Task: estimate the DFT-LDA result for Sr<sub>2</sub>TiMnO<sub>6</sub> (P4/mmm) (remark: not the ground state).
Answer: lattice constant a 3.815 Å, length of lattice vector c 7.567 Å, crystallographic density D<sub>x</sub> 5.639 g/cm3 and average distance from each atom to its closest neighbor 2.038 Å

Task: estimate the DFT (PBEsol) result for ordered Ge<sub>0.125</sub>Si<sub>0.875</sub> (R3).
Answer: lattice constant a 9.392 Å, length of lattice vector c 5.741 Å, crystallographic density D<sub>x</sub> 3.058 g/cm3, average distance from each atom to its closest neighbor 2.350 Å, minimum first-shell coordination distance d<sub>min</sub> of Si 2.337 Å and distance from silicon to the furthest atom in its first coordination sphere 2.419 Å

Q: What does rev-vdW-DF2 give for GeF<sub>2</sub> (germanium difluoride) (P2<sub>1</sub>2<sub>1</sub>2<sub>1</sub>) (-1.5% (100) biaxial strain)?
A: The lattice constant a is 4.713 Å, the b-axis length is 5.127 Å, the length of lattice vector c is 7.828 Å, the crystallographic density D<sub>x</sub> is 3.884 g/cm3, the average distance from each atom to its closest neighbor is 1.908 Å and the minimum first-shell coordination distance d<sub>min</sub> of F is 1.901 Å.
As measured, GeF2 (P212121) has a = 4.682, b = 5.158, c = 8.312 Å (diffraction, on the paper's own axes). As measured, unstrained GeF2 (orthorhombic, P212121) has a density of 3.64 g/cm³ (298 K).

Q: What does PBE+D3(BJ) give for ordered MoSe<sub>1.5</sub>Te<sub>0.5</sub> (P3m1) (-2.4% (0001) biaxial strain)?
A: The lattice constant a is 3.251 Å, the length of lattice vector c is 13.10 Å, the crystallographic density D<sub>x</sub> is 7.705 g/cm3, the average distance from each atom to its closest neighbor is 2.548 Å, the minimum first-shell coordination distance d<sub>min</sub> of Te is 2.696 Å and the distance from tellurium to the furthest atom in its first coordination sphere is 2.696 Å.